First-principles data

ordered Ta₀.₅Nb₀.₅RhPtZn [C222] was studied in r2SCAN, where its formation energy equals -0.65 eV atom⁻¹.

Measurements on NiAl (Pm-3m) find a volume of 11.96 Å³/atom (diffraction). Within PET-OMat-S (machine-learned potential), nickel monoaluminide (NiAl) [P3m1] is found to have a cell volume per atom of 12.8 A^3/atom.

LaYAuZn [P4mm] was studied in WC, where its cell volume per atom equals 23.7 A^3/atom.

Experiment gives Ru2B3 (P63/mmc) a volume of 9.36 Å³/atom (diffraction). Within HSE06, Ru₂B₃ [P6₃/mmc] is found to have a cell volume per atom of 9.2 A^3/atom.

Within PBEsol, V₃Mo₃Ni₂ [R32] is found to have a net magnetic moment μ of 0.04 μB/atom.

NbRuCu₂ [P4/mmm] was studied in r2SCAN, where its DOS within ~0.2 eV of EF equals 0.710 states/eV per atom, its mean Fermi speed equals 3.543 10⁵ m/s, its Drude ħω_p (rms average over x, y and z) equals 4.973 eV, its ab-plane unscreened plasma frequency equals 5.496 eV, its c-axis Drude plasma frequency equals 3.712 eV and its (ρλ)_avg over directions equals 9.081 10⁻¹⁶ Ω m².

In₇NP₆ [I4̄m2] was studied in PET-OMAD-S (machine-learned potential), where its softest optical mode frequency at q = 0 (negative if unstable) equals 41.12 1/cm.

In experiments on Na3Sb (hexagonal, P63/mmc), the band gap is 1.1 eV (n-type photocathode). Na3As-type sodium antimonide (under 2 GPa) was studied in HSE06, where its calculated band gap Eg equals 1.24 eV.

Within PET-OMat-S+D3(BJ) (machine-learned potential), BiSbSTe₂ [P2/m] is found to have a bulk elastic modulus of 36 GPa.

Ba2Zn3Ga [Pmm2] was studied in BEEF-vdW, where its formation energy equals -0.30 eV atom⁻¹.

Within r2SCAN, Na₂AcScSe₄ [P2/m] is found to have a cell volume per atom of 27.0 A^3/atom.

Within PBEsol, CaMgZn [I4mm] is found to have a cell volume per atom of 23.4 A^3/atom.